Simulation summary

formula, symmetry, functional, result, measured
cubic Hf3MgN4, Pm-3m, HSE, calculated band gap E_g 0.0 eV, -
ScCrTeO6, P-31c, r2SCAN+U, crystal density 5.28 g cm⁻³; energy above the convex hull of competing phases 21 meV/atom, -
monoclinic In15CrSb8P8, C2, r2SCAN+rVV10, cell volume per atom 29 Å^3/atom, -
orthorhombic CuCa2, Pnma, r2SCAN+rVV10, crystal density 2.64 g cm⁻³; energy above the convex hull of competing phases -5 meV/atom; cohesive energy per atom 2.92 eV per atom; DOS at E_F 0.70 per eV per atom, -
rock-salt YAs, Fm-3m, r2SCAN+rVV10, E_form -1.8 eV per atom, "formation enthalpy = -324 kJ/mol (298 K, thermochemical tables)"
tetragonal InPd2Sc2, P4_2/mnm, r²SCAN, E_form -0.9 eV per atom, -
NaFe(SO4)F, C2/c, "r2SCAN+U (on a learned potential's structures, which DFT didn't relax again where its forces were small, with any size correction from that potential's own relaxations)", migration energy E_m of Cu_i along the easiest route 0.316 eV, -
hexagonal Al2GaFe3 (10-12) surface, P6_3/mmc, r²SCAN, E_vac − E_F 4.2 eV, -